Simulation summary

| crystal | symmetry | case | experiment | method | remark | result |
|---|---|---|---|---|---|---|
| trigonal Ga2AlIn3P6 | P31m | (0001)-plane biaxial strain: +1% | - | PBE+D4 | - | calculated Eg 0.93 eV |
| SnSSe | Cm | Cm order with 42% unlike pairs | - | SevenNet-l3i5+D3(BJ) (machine-learned potential) | - | atomic volume 24.4 Å³ per atom |
| orthorhombic CuSbS2 | Pnma | applied [100]–[001] shear of +5.4% | - | LDA | - | CBM effective mass 0.67 mₑ |
| SnZnO2 | P3m1 | - | - | HSE06 | - | calculated direct band gap 0.938 eV |
| CdI2-type SnSe2 | - | - | formation enthalpy -121.34 kJ/mol | MACE-MPA-0 (machine-learned potential) | doubtful: it includes the strain energy of another functional's geometry | enthalpy of formation -0.34 eV/atom |
| rhombohedral AlScN2 | R3m | in the GaAlN2 lattice | - | PBEsol | - | mean nearest-neighbor separation 1.870 Å; ⟨dNN⟩ (Sc site, 4-fold coordination) 1.977 Å |
| rhombohedral Ga5NAs4 | R3m | - | - | PET-OMat-S (machine-learned potential) | - | VRH shear modulus G 31.50 GPa; E_Hill 81.47 GPa; stiffness matrix element C11 102.6 GPa; stiffness matrix element C12 56.65 GPa; stiffness matrix element C13 31.58 GPa; stiffness matrix element C33 147.4 GPa |
| OsIrTe4 | P2/m | - | - | rVV10 | - | frequency of the lowest Γ-point optical mode (negative values denote imaginary frequencies) -54.52 1/cm |
| 1T-TaSe2 | P-3m1 | - | - | LDA | - | near-Fermi-level density of states (DOS, window half-width ≈ 0.2 eV) 0.474 states/eV per atom; mean Fermi velocity ⟨vF⟩ 5.908 10⁵ m/s |
| cubic CsGeI3 | Pm-3m | - | CsGeI3 (R3m): band gap 1.6 eV | GW (G0W0@PBE) | - | calculated direct band gap 1.120 eV |
| orthorhombic Mg14SiPb | Amm2 | - | - | PBE | - | crystal density 2.639 g/cc; mean nearest-neighbor separation 3.083 Å; cell length a 10.12 Å; b lattice parameter 6.595 Å; c-axis lattice parameter 10.85 Å; ⟨dNN⟩ (Pb site, 12-fold coordination) 3.181 Å |
| Hf2Al3C4 | P63/mmc | - | - | r2SCAN+SOC | - | calculated Eg 0.00 eV |
| Cd6Se5Te | R3 | -2% uniaxial strain along [0001] | - | LDA | - | cell length a 7.503 Å; c-axis lattice parameter 20.70 Å; crystal density 5.908 g/cc; mean nearest-neighbor separation 2.615 Å; shortest Se–neighbor distance in the first coordination shell 2.593 Å; first-shell Se bond distance (max.) 2.628 Å |
| BaSrTi2O6 | I4mm | - | - | revPBE | doubtful: it includes the strain energy of another functional's geometry | enthalpy of formation -3.08 eV/atom |
| monoclinic TiSiO4 | P2 | - | - | PBE | - | cell length a 5.504 Å; b lattice parameter 5.970 Å; c-axis lattice parameter 9.289 Å; crystal density 2.285 g/cc; mean nearest-neighbor separation 1.681 Å; β (conventional cell) 91.27 deg |
| GeSi3C4 | Pm | - | - | PBE | - | near-Fermi-level density of states (DOS, window half-width ≈ 0.2 eV) 0.270 states/eV per atom |